Computed values

DFT (r2SCAN) predicts that Be2Mg5ZnS8 (space group C2) has a theoretical band gap of 3.90 eV. mBEEF gives monoclinic La4PdPt3Si4 (space group C2, #5) a theoretical band gap of 0.00 eV. hybrid DFT (HSE06) predicts that rhombohedral In2Au2Al3Sb7 (space group R3m, #160) (keeping the In2Ga2Al3Sb7 lattice) has a theoretical band gap of 0.00 eV. hybrid DFT (HSE06) gives tetragonal HfZr4Zn5 (space group P4/mmm, #123) (+0.8% uniaxial strain parallel to [100]) a theoretical band gap of 0.00 eV. HSEsol gives tetragonal PbSnCdSe3 (space group I4mm, #107) a theoretical band gap of 0.00 eV. hybrid DFT (HSE06) predicts that YMg2La (space group Fm-3m) has a theoretical band gap of 0.00 eV. r2SCAN0 predicts that tetragonal BaAl2HfO6 (space group P4/mmm, #123) has a theoretical band gap of 4.47 eV. DFT (r2SCAN) gives trigonal VTi2Si2C5 (space group P3m1, #156) (+3% biaxial (11-20) strain at constant perpendicular cell length) a theoretical band gap of 0.00 eV. hybrid DFT (HSE06) predicts that trigonal PbHg5S6 (space group P3m1, #156) (keeping the PbCd5S6 lattice) has a theoretical band gap of 0.82 eV. DD-RSH-CAM gives hexagonal OsO2F4 (space group P61, #169) ((0001) plane strained biaxially by +1%) a theoretical band gap of 6.13 eV. DFT (LDA) predicts that AlN (space group Fmm2) has a theoretical band gap of 1.35 eV. When AlN (hexagonal, P63mc) is measured, the band gap is 6.28 eV (0 K). DFT-PBEsol predicts that rhombohedral Cd2Hg3S5 (space group R3m, #160) (+2.4% uniaxial strain parallel to [1-100]) has a theoretical band gap of 0.00 eV. hybrid DFT (HSE06) predicts that LuTaO4 (space group Cmc21) has a theoretical band gap of 5.06 eV. hybrid DFT (HSE06) gives MgCdHgS3 (space group C2221) a theoretical band gap of 2.12 eV. DSH gives magnesium aluminate spinel (space group Fd-3m, #227) (+0.75% uniaxial strain parallel to [111]) a theoretical band gap of 8.94 eV. rVV10 gives monoclinic C6H16ClIN2Zn (space group C2/c, #15) (at a pressure of 2 GPa) a theoretical band gap of 4.31 eV. DFT (LDA) gives tetragonal Ba4CaO5 (space group I4/m, #87) a theoretical band gap of 2.03 eV. TASK gives triclinic Na8Mo2N4SO3 (space group P1, #1) (at a pressure of 7.5 GPa) a theoretical band gap of 3.47 eV. N12 predicts that Ag3Cu3Al (space group R3m) has a theoretical band gap of 0.00 eV. hybrid DFT (HSE06) gives hexagonal Cr2MoVN4 (space group P-6m2, #187) ((0001) plane strained biaxially by -1.5%) a theoretical band gap of 0.00 eV. SOGGA11 predicts that rhombohedral LuFe2O4 (space group R-3m, #166) has a theoretical band gap of 0.00 eV. In experiments on it, the band gap is 0.5 eV (optical spectroscopy). PBEsol+D3(BJ) predicts that epsilon-InSe (space group P-6m2) (+3.6% uniaxial strain along [11-20]) (remark: doubtful: the gap is so narrow that the bands may be crossed or inverted) has a theoretical band gap of 0.10 eV. Measurements on unstrained InSe (P-6m2) find a band gap of 1.31 eV (4 K, near-band-edge photoluminescence peak). DFT (LDA) predicts that cubic K2AgLaCl6 (space group Fm-3m, #225) has a theoretical band gap of 2.87 eV. DFT (r2SCAN) predicts that monoclinic HfMoW2O10 (space group Cm, #8) has a theoretical band gap of 0.00 eV. GW (G0W0 from r2SCAN) predicts that orthorhombic Ti2N2S (space group Cmc21, #36) (-1% uniaxial strain parallel to [001]) (remark: doubtful: the step to a band edge, which was taken from another method's bands, may not hold here) has a theoretical band gap of 2.67 eV. GW (G0W0 from HSE06) gives triclinic C14H12N2Se4 (space group P-1, #2) (at a pressure of 2 GPa) a theoretical band gap of 1.87 eV. hybrid DFT (HSE06) gives cubic FeCo4Pt (space group F-43m, #216) a theoretical band gap of 0.00 eV. GW (G0W0 from LDA) gives hexagonal antimony selenobromide (space group P63mc, #186) a theoretical band gap of 1.32 eV. Experimentally, SbSeBr (SbSI type, Pnma) has a band gap of 1.84 eV. N12 gives Ir2Ni (space group P-3m1) a theoretical band gap of 0.00 eV. GW (G0W0 from r2SCAN) predicts that rhombohedral In4Al2P3Sb2As (space group R3, #146) has a theoretical band gap of 0.54 eV. r2SCAN+D4+SOC predicts that tetragonal Hg2Zn5S7 (space group I-4m2, #119) ((001) plane strained biaxially by -3%) has a theoretical band gap of 1.07 eV. hybrid DFT (HSE06) gives Pb3O4 (space group Pbam) (-1% biaxial strain in the (001) plane) a theoretical band gap of 2.00 eV. Experimentally, unstrained Pb3O4 (P42/mbc) has a band gap of 2.1 eV (powder, optical).